U2Ni2In in P4/mbm by DFT (PBEsol) → a-axis lattice constant 7.446 Å, lattice parameter c 3.285 Å [experimental value: a = 7.374 Å (X-ray diffraction)]
CrB-type TaB, Ta-site Nb, substituted fraction x = 1/14 by r2SCAN+D3(BJ) → substitution energy E_sub 0.0 eV
Sr2Ag3AlSn4 in P-4m2 by HSEsol → density of states within about 0.4 eV of the Fermi energy 0.224 states/eV per atom
LaNi3Zn2 in Cmcm by HSE06 hybrid DFT (remark: doubtful: it includes the strain energy of another functional's geometry) → E_form -0.3 eV per atom
Hf2TiNbN4 in R3m by HSE06 hybrid DFT (remark: doubtful: it includes the strain energy of another functional's geometry) → E_form -1.6 eV per atom
YCoGa in P31m, In substituting for Ga, 1 in 9 by r2SCAN meta-GGA (remark: doubtful: the cells may differ in a second way, such as a distortion that only some of them made, so their differences needn't come from the stated change) → density of states within about 0.4 eV of the Fermi energy 0.787 states/eV per atom
tetragonal CsSrCl3(100) slab, film 11.6 angstroms in thickness by r2SCAN meta-GGA → electron affinity χ 1.7 eV
Sn2TeSe6, neutral Sn-on-Se antisite (next to 1 Sn and 2 Te) in a sheet, 27-atom host supercell by r2SCAN+D3(BJ) (remark: doubtful) → electron affinity χ 4.8 eV
HgZn4S2Te3 in R3m, neutral Te-on-Hg antisite, 40-atom host supercell by optB86b-vdW → total spin magnetic moment of the cell 1.957 Bohr magnetons, maximum site-projected spin moment 0.441 Bohr magnetons
Cu6ZnO8 in Fm-3m, Al substituting for Zn, 1 in 4 by r2SCAN meta-GGA → substitution energy E_sub -3.7 eV
Ta4MoSi3C8 in P3m1, neutral Si vacancy (site 2 of 3), 48-atom host supercell, chemical potentials taken from the elemental phases by r2SCAN+SOC → formation enthalpy 3.1 eV
Ag2WSe4 in I-42m, sheet, 1-layer slab by vdW-DF3-opt1 → ionisation energy 5.2 eV
PtNb2Te6 in C2/m, sheet, 2 layers by r2SCAN meta-GGA → density of states within about 0.2 eV of the Fermi energy 0.243 states/eV per atom
HfZrGa2(001) slab in I-4m2, film 10.1 angstroms in thickness by MACE-MPA-0 (machine-learned potential) → surface energy 1.6 J m-2
Mg3HfTi2N6 in C2/m, C substituting for N (site 2 of 2), 1 in 18 by r2SCAN meta-GGA → a-axis lattice constant 5.332 Å, b 9.232 Å, lattice parameter c 5.344 Å, doped-site bond distance d_avg, averaged over the 6 nearest neighbours 2.184 Å, change in cell volume per atom 0.748 %
TiNi4Cu3 in I4/mmm, (100) surface, 3.6 Å film by r2SCAN meta-GGA → density of states within about 0.2 eV of the Fermi energy 0.660 states/eV per atom
Ti6N in C2/m, Ti-site W, substituted fraction x = 1/24 by HSE06 hybrid DFT (remark: doubtful: it includes the strain energy of another functional's geometry) → substitution energy E_sub 0.9 eV
post-perovskite MgGeO3, Ge-site Cu, substituted fraction x = 1/6 by DFT (PBEsol) → total spin magnetic moment of the cell 1 Bohr magnetons, maximum site-projected spin moment 0.437 Bohr magnetons
triclinic CaSi2O5, Si-site Ga (site 5 of 5), substituted fraction x = 1/8 by MACE-MPA-0 (machine-learned potential) → substitution energy E_sub 3.9 eV
Ti2TaNbN4(100) slab in I4/mmm, film 10.8 angstroms in thickness by rev-vdW-DF2 → workfunction 3.4 eV
PtAg3 in Pm-3m, Pt-site Lu, substituted fraction x = 1/8 by SCAN (remark: doubtful: it includes the strain energy of another functional's geometry) → substitution energy E_sub -0.8 eV
Ca2PdNi3As4 in P-4m2, Au substituting for Pd, 1 in 4 by HSE06 hybrid DFT → density of states within about 0.4 eV of the Fermi energy 0.372 states/eV per atom
AgInSe2 in R-3m, Se-site C, dopant: C, 12.5% by r2SCAN meta-GGA → a-axis lattice constant 3.901 Å, lattice parameter c 19.93 Å, doped-site bond distance d_avg, averaged over the 6 nearest neighbours 2.641 Å, change in cell volume per atom -2.799 %
ScTaAu8 in P4/m by BEEF-vdW → average volume per atom 18 Å3/atom
LaAu in Pnma, (001) surface, 8.9 Å film by DFT (PBEsol) → density of states within about 0.2 eV of the Fermi energy 1.038 states/eV per atom
In5BN3P3 in P3m1 by HSE06 hybrid DFT → incompressibility 102 GPa
CoPtNiSi3 in R3m, neutral Pt vacancy, 24-atom cell by r2SCAN meta-GGA → average displacement of first-nearest-neighbor atoms away from the defect site -0.015 Å, max. displacement of host atoms 0.063 Å
MnPt3O8, Cr substituting for Pt in a sheet, 1 in 9 by r2SCAN+rVV10 → electron affinity χ 7.1 eV
TaNb4Mo5(110) slab in P4/mmm, film 9.0 angstroms in thickness by DFT (PBEsol) → surface energy 2.9 J m-2
rhombohedral perovskite KNbO3, Nb-site Ca, substituted fraction x = 1/7 by DFT (PBEsol) (remark: doubtful: the cell isn't fully relaxed) → total spin magnetic moment of the cell 1.032 Bohr magnetons, maximum site-projected spin moment 0.122 Bohr magnetons
tetragonal Y2Ge2O7 by r2SCAN meta-GGA → E_form -2.9 eV per atom
Sn3F8 in P21/c by r2SCAN+rVV10 → a-axis lattice constant 5.045 Å, b 5.278 Å, lattice parameter c 13.37 Å [experimental value: a = 5.215, b = 5.321 Å (single crystal, single-crystal X-ray diffraction, on the paper's own axes)]